Simulation summary

Task: estimate the r2SCAN meta-GGA result for BeMg2Te3 in Cc.
Answer: lowest zone-center optical phonon frequency (negative if imaginary) 49.82 cm-1

Q: What does r²SCAN+rVV10 give for 1T-TiS2 in P-3m1 (+1% uniaxial strain along [11-20])?
A: The computed smallest valence-to-conduction band gap at the same k-point is 0.585 eV.

Q: What does HSE06+BSE give for V2Ca2O7 in P-1 (under uniaxial strain of +3% in the [010] direction)?
A: The ground-state direct-exciton binding energy is 1.825 eV, the energy of the lowest optically active exciton is 3.492 eV and the RI at 589 nm (incl. excitons) is 2.121.

Q: What does TM give for Li3NbO4 in I4/mmm (+0.75% biaxial strain in the (110) plane)?
A: The V/N is 8.9 A^3/atom.
Experiment gives unstrained Li3NbO4 (C2/m) a volume of 9.48 Å³/atom (300 K, diffraction).

Q: What does HISS give for Ba2BiTaO6 in R-3 (-2% biaxial strain in the (10-10) plane) (remark: doubtful: the cells may differ in a second way, such as a distortion that only some of them made, so their differences needn't come from the stated change)?
A: The computed energy gap is 3.78 eV.
In experiments on Ba2BiTaO6 (R-3), the band gap is 3.2 eV (film, 40 nm, optical absorption).

Q: What does HISS+SOC give for NbTaLi2Se6 in R3?
A: The V/N is 21.9 A^3/atom.

Q: What does r²SCAN+rVV10 give for C15 Cr2Zr in Fd-3m?
A: The V/N is 14.9 A^3/atom.
In experiments on Cr2Zr (Fd-3m), the volume is 15.65 Å³/atom (diffraction).

Task: estimate the MS1 result for Cu3AsTe2Se2 in C2.
Answer: DOS within ~0.2 eV of EF 0.294 states/eV per atom

Task: estimate the HSE12s+SOC result for LiSn2I5 in C2.
Answer: computed energy gap 1.53 eV

Task: estimate the vdW-DF result for Cu2GeS3 in Imm2.
Answer: computed energy gap 0.00 eV
Measurements on Cu2GeS3 (Cc) find a band gap of 1.59 eV (exciton photoluminescence).

Q: What does HSE06 hybrid DFT give for GaBNP in Pmc21?
A: The computed energy gap is 1.27 eV.

Task: estimate the r2SCAN meta-GGA result for In2Zn3O6 in R3m.
Answer: computed energy gap 1.08 eV
As measured, In2Zn3O6 (lamellar, wurtzite-type ZnO slabs interspersed with InO3 lamella, R-3m) has a band gap of 2.6 eV.